Calculated properties

| Compound | Space group | Functional | Mean atomic volume [A^3/atom] | experiment |
|---|---|---|---|---|
| HgCl2 | Pnma | r²SCAN-L | 28.2 | volume = 27.37 Å³/atom (diffraction) |